With PET-OMat-S (machine-learned potential), we obtain for MoPt (P-6m2, #187) (-3% biaxial strain parallel to (0001)) a mean atomic volume of 15.0 Å^3/atom. Calculations on alpha-rhombohedral boron with PET-MAD-S 1.6 (machine-learned potential) yield a mean atomic volume of 7.1 Å^3/atom. When B (R-3m) is measured, the volume is 7.32 Å³/atom (diffraction). With PET-OMat-S+D3(BJ) (machine-learned potential), we obtain for Cd₄S₃Se (R3m, #160) a mean atomic volume of 26.0 Å^3/atom. With GFN1-xTB (tight binding), we obtain for ZrTi₃Se₈ (P-4m2, #115) (-2% biaxial strain parallel to (100)) a mean atomic volume of 22.2 Å^3/atom. With MACE-MPA-0 (machine-learned potential), we obtain for AlB2-type hafnium diboride (P6/mmm, #191) (+0.8% biaxial strain parallel to (0001)) a mean atomic volume of 10.1 Å^3/atom. In the lab, unstrained HfB2 (P6/mmm) shows a volume of 9.90 Å³/atom (diffraction). Calculations on Sn₂CTe₆ (C222, #21) with DFT-r2SCAN yield a mean atomic volume of 43.8 Å^3/atom. Calculations on HZO (Pc, #7) (-1.5% biaxial strain parallel to (001)) with DFT-PBEsol yield a mean atomic volume of 10.9 Å^3/atom. With CHGNet 0.3.0 (machine-learned potential), we obtain for ZrSi₃O₈ (Fmm2, #42) (+3% biaxial strain parallel to (100)) a mean atomic volume of 21.5 Å^3/atom.